post-perovskite MgGeO<sub>3</sub>, substitutional Si impurity at the O site (4-fold site), 1 out of 30; rSCAN (remark: doubtful: it includes the strain energy of another functional's geometry); ΔE<sub>sub</sub>: 8.9 eV
Ti<sub>4</sub>TaCo<sub>3</sub> (space group P4/mmm); DFT-HSE06; volume: 14 Å3/atom
Rh<sub>2</sub>Co<sub>4</sub>Pt(11-20) slab (space group R3m), thickness t = 5.2 Å; DFT-PBEsol; mean density of states in a window of roughly ±0.2 eV centred on E<sub>F</sub>: 1.267 states/eV per atom; spin polarization around the Fermi energy: -37.79 %; largest local magnetic moment (spin contribution): 1.999 μ_B
OsGa<sub>2</sub>(001) slab (space group Fddd), thickness t = 10.9 Å; LAK (remark: doubtful: it includes the strain energy of another functional's geometry); specific surface energy: 1.6 J m⁻²
Mg3Rh3In (space group R-3m), Cu substituting for Rh, 1 in 12; TM; mean density of states in a window of roughly ±0.4 eV centred on E<sub>F</sub>: 0.294 states/eV per atom
Cu<sub>5</sub>In(10-10) slab (space group P-62m), thickness t = 15.9 Å; HISS; vacuum work function: 4.3 eV
Fe<sub>2</sub>Co<sub>3</sub>PtNi<sub>2</sub> (space group Cmmm); AM05+SOC; mean density of states in a window of roughly ±0.4 eV centred on E<sub>F</sub>: 0.956 states/eV per atom; largest local magnetic moment (spin contribution): 2.756 μ_B; highest atom-resolved orbital moment m<sub>L</sub> in absolute value: 0.076 μ_B
orthorhombic TlO<sub>4</sub>Cl (space group Pnma); DFT-PBEsol; volume: 17 Å3/atom [experiment: volume = 17.02 Å³/atom (diffraction)]
Ba<sub>2</sub>CaMg<sub>3</sub> (space group P4/mmm); HISS; mean density of states in a window of roughly ±0.4 eV centred on E<sub>F</sub>: 0.791 states/eV per atom
ZrTe<sub>5</sub> (space group Cmcm), substitutional Co impurity at the Zr site, 1 out of 6; optB88-vdW (remark: doubtful: the moment doesn't fit the electron count, so bands are partly filled on this k-mesh); calculated energy of the lowest unoccupied state relative to the highest occupied state: 0.000 eV
SnHgS<sub>2</sub>(11-20) slab (space group P-3m1), thickness t = 5.4 Å; DFT-r2SCAN; calculated VBM–CBM gap: 1.2 eV
LuIrAl (space group P-62m); DFT-HSE06; mean density of states in a window of roughly ±0.4 eV centred on E<sub>F</sub>: 0.470 states/eV per atom